Computed values

1. Li2SnI4 (C2/m): hybrid DFT (HSE06) calculated band gap 2.81 eV
2. Hg₄Cu₄As₃P (#107): hybrid DFT (HSE06) calculated band gap 0.00 eV
3. nickel oxide (NiO) (#166), uniaxial ε_[11-20] = -2.25%, ε_⊥ = 0: PBEsol+DMFT calculated band gap 4.62 eV [lab value: unstrained NiO (R-3m): band gap 3.5 eV (4 K, optical reflectivity)]
4. Sc3AsS2Se4 (Cm): HSE06+D3(BJ) calculated band gap 1.34 eV